Simulation summary

crystal, symmetry, case, functional, remark, result, experiment
manganese aluminium boride MAB phase, -, [001] axis strained uniaxially by -1%, PBEsol+DMFT, -, largest lasting moment of a d shell in the paramagnet 0.398 μB; largest instantaneous moment of a d shell 1.843 μB; mass enhancement of the quasiparticles 1.547, -
Zr3GeO8, I-42m, at 4.5 gigapascals, rigid-ion Morse (force field), -, volume 10.9 Å³/atom, Zr3GeO8 (I-42m) at ambient pressure: volume = 10.91 Å³/atom (diffraction)
TaTiAl10, R-3, "biaxially strained by -1.5% in the (11-20) plane, cell otherwise fixed", DFT (PBEsol), -, "density of states within about 0.4 eV of the Fermi level 0.442 states/eV per atom; energy relative to the unstrained cell 6.514 meV/atom; mean in-plane stress, positive in tension -4.421 GPa", -
WSeTe, -, sheet, rev-vdW-DF2, -, electron affinity 4.66 eV, -
CrMoF6, R-3, -, HSE06 hybrid DFT, -, net magnetic moment 0.75 μB/atom, -
C6H4BrNO, P21/c, at 6 GPa, HSE06+D3, -, lattice constant a 14.49 Å; lattice constant b 5.829 Å; lattice constant c 5.914 Å; density 2.500 g/cm³; mean distance to the nearest neighbour 1.207 Å; shortest distance from N to its first shell of neighbours 1.301 Å, "C6H4BrNO (P21/c): a = 15.06 Å (290 K, X-ray diffraction, on the paper's own axes)"
Hf5Mn4Co, P4/mmm, with the lattice vectors of Ti5Mn4Co, DFT (PBEsol), -, density of states within about 0.2 eV of the Fermi level 0.874 states/eV per atom, -
Pd4AuAgSn4, Pm, -, DFT-LDA, doubtful: it includes the strain energy of another functional's geometry, formation energy -0.39 eV/atom, -
FeCl2F6, R-3, at 3 gigapascals, DFT (PBEsol), -, theoretical band gap 0.00 eV, -
HfTiGe, P-62m, -, OFR2, doubtful: it includes the strain energy of another functional's geometry, formation energy -0.73 eV/atom, -
MgPb4SSe4, I4/m, -, HSE06 hybrid DFT, -, theoretical band gap 1.34 eV, -
Ag5Au2, C2/m, (100)-plane biaxial strain: -2%, WC, -, density of states within about 0.2 eV of the Fermi level 0.262 states/eV per atom, -